First-principles data

Cu2HgCl3I (P1) was studied in GFN1-xTB (tight binding), where its CBM effective mass equals 0.31 m0. Within vdW-DF2, silver indium ditelluride (I4̄2m) (-0.5% biaxial strain in the (110) plane) is found to have an atomic volume of 39.6 Å³/atom. Experimentally, unstrained AgInTe2 (I-42d) has a volume of 33.02 Å³/atom (diffraction). In₅CoLu (P4/mmm) was studied in r²SCAN, where its DOS near E_F (about ±0.2 eV) equals 0.331 states/eV per atom. Within HISS, TaNbMo4 (P-3m1) is found to have a lowest q = 0 optical phonon frequency ν_opt (minus sign if imaginary) of 168.0 cm⁻¹. Ga₂InSb₃ (I4̄m2) was studied in BLYP, where its ΔH_f equals -0.22 eV per atom. BiInS3 (P21/m) (+1.6% biaxial strain in the (010) plane) was studied in r²SCAN, where its atomic volume equals 26.5 Å³/atom. PdLaAs (F4̄3m) was studied in PET-OMat-S (machine-learned potential), where its longitudinal sound velocity v_l (polycrystalline) equals 4.083 km/s, its aggregate shear-wave velocity V_S equals 1.909 km/s and its Debye temperature (elastic) equals 220.8 K. Within r²SCAN+SOC, WV (Fd3̄m) (-0.75% biaxial strain in the (111) plane) is found to have an atomic volume of 14.5 Å³/atom. Be3Zn2S5 (R3m) was studied in r²SCAN+rVV10, where its ΔH_f equals -1.14 eV per atom. GaCo₂Sc₃ (P4/mmm) was studied in HSE06, where its C13 equals 52.37 GPa, its C33 equals 160.1 GPa, its C44 equals 80.16 GPa, its largest atomic spin magnetic moment equals 1.649 μ_B, its polycrystalline Poisson's ratio ν (Hill average) equals 0.182 and its longitudinal sound velocity v_l (polycrystalline) equals 5.948 km/s. Ga₂Cd₆N (Fm3̄m) was studied in PET-OMAD-S (machine-learned potential), where its atomic volume equals 19.2 Å³/atom. Within r²SCAN, In₂Ni₃Ca (P6/mmm) is found to have a ρ_0 × λ (∥ c) of 7.730 10⁻¹⁶ Ω m².